Task: estimate the DFT-r2SCAN result for Fr2RbBiF6 [Fm-3m].
Answer: average volume per atom 24.0 A^3/atom

Q: What does DFT (LDA) give for monoclinic Mg₂ZrSO₃ [Cm]?
A: The average volume per atom is 14.6 A^3/atom.

Task: estimate the DFT (LDA) result for fcc Ir [Fm-3m].
Answer: average volume per atom 14.0 A^3/atom
When Ir (Fm-3m) is measured, the volume is 14.15 Å³/atom (diffraction).

Q: What does DFT-PBEsol give for orthorhombic KSnH [Ama2] (under biaxial strain of -1% in the (001) plane)?
A: The average volume per atom is 26.4 A^3/atom.

Task: estimate the DFT-HSE06 result for hexagonal ScAgGa [P6̄m2] (ε_[11̄00] = -0.75%, uniaxial).
Answer: average volume per atom 18.6 A^3/atom

Task: estimate the r²SCAN+D3(BJ) result for monoclinic IBr [P2₁/c] (P = 2 GPa) (remark: doubtful: it relaxed to a cell whose proportions differ from the given one's by over 8%).
Answer: average volume per atom 33.1 A^3/atom

Q: What does MACE-MPA-0 (machine-learned potential) give for tetragonal CuAlSnS₄ [I4̄]?
A: The average volume per atom is 22.3 A^3/atom.

Q: What does SevenNet-0 (machine-learned potential) give for rhombohedral Zr₂NiGa₃ [R3̄m]?
A: The average volume per atom is 16.3 A^3/atom.

Task: estimate the DFT (LDA) result for tetragonal TiV₅W₂ [I4/mmm].
Answer: average volume per atom 13.6 A^3/atom

Q: What does DFT-r2SCAN give for tetragonal Au₄Cu [I4/mmm]?
A: The average volume per atom is 16.3 A^3/atom.

Task: estimate the optB88-vdW result for trigonal Rb₂LiIrI₆ [P3̄m1] (P = 4 GPa).
Answer: average volume per atom 32.1 A^3/atom

Task: estimate the r²SCAN+rVV10 result for rhombohedral Ba₂CoSi [R3m].
Answer: average volume per atom 32.6 A^3/atom

Task: estimate the rVV10 result for monoclinic Sn₂O₃ [C2/m] (under biaxial strain of +2% in the (001) plane).
Answer: average volume per atom 16.5 A^3/atom

Q: What does DFT-r2SCAN give for PbMg2S2Se [Cmc21]?
A: The average volume per atom is 27.0 A^3/atom.

Task: estimate the DFT-r2SCAN result for hexagonal NaO [P6₃/mmc].
Answer: average volume per atom 12.2 A^3/atom
Measurements on NaO (P-62m) find a volume of 12.48 Å³/atom (diffraction).

Q: What does DFT-r2SCAN give for orthorhombic SnPbGe₄ [Imm2]?
A: The average volume per atom is 27.5 A^3/atom.

Q: What does DFT (LDA) give for tetragonal NbRh [P4/mmm]?
A: The average volume per atom is 15.0 A^3/atom.
Measurements on it find a volume of 15.38 Å³/atom (diffraction).

Q: What does MACE-MPA-0 (machine-learned potential) give for La2AsBi [R-3m]?
A: The average volume per atom is 33.1 A^3/atom.

Task: estimate the DFT-PBEsol result for ZnPbAs2 [I-42d].
Answer: average volume per atom 26.3 A^3/atom

Task: estimate the DFT-r2SCAN result for Heusler FeCo₂In.
Answer: average volume per atom 13.1 A^3/atom
Experiment gives FeCo2In (Fm-3m) a volume of 11.67 Å³/atom (diffraction).

Q: What does DFT-r2SCAN give for trigonal BaCa₂P₂ [P3̄m1]?
A: The average volume per atom is 30.9 A^3/atom.

Task: estimate the DFT-HSE06 result for cubic Mo₆IrAl [Pm3̄].
Answer: average volume per atom 15.0 A^3/atom

Q: What does DFT-r2SCAN give for tetragonal ScTi₄Cu [P4/mmm]?
A: The average volume per atom is 17.5 A^3/atom.

Q: What does PET-OMAD-S (machine-learned potential) give for monoclinic ordered InP₀.₄As₀.₆ [Cm] (P = 1.5 GPa)?
A: The average volume per atom is 26.4 A^3/atom.

Task: estimate the MACE-MPA-0 (machine-learned potential) result for LiLa2NbO6 [P21/c] (+1% biaxial strain in the (001) plane).
Answer: average volume per atom 13.4 A^3/atom

Task: estimate the DFT (LDA) result for trigonal ordered CdSe₀.₅Te₀.₅ [P3m1].
Answer: average volume per atom 30.5 A^3/atom

Task: estimate the DFT (LDA) result for Zr2HfS2Se4 [P3m1].
Answer: average volume per atom 22.7 A^3/atom

Task: estimate the DFT (LDA) result for tetragonal CuAgIn₂Se₄ [I4̄].
Answer: average volume per atom 25.1 A^3/atom

Q: What does DFT-r2SCAN give for tetragonal Pt₂Si [I4/mmm]?
A: The average volume per atom is 15.4 A^3/atom.
As measured, it has a volume of 15.49 Å³/atom (diffraction).

Q: What does optB88-vdW give for tetragonal Ta₄FeCo [I422]?
A: The average volume per atom is 15.6 A^3/atom.

Task: estimate the DFT-HSE06 result for triclinic Li₂ZnSnS₃Se [P1].
Answer: average volume per atom 22.2 A^3/atom

Q: What does OFR2 give for orthorhombic Zn₂HfO₄ [Cmmm]?
A: The average volume per atom is 11.7 A^3/atom.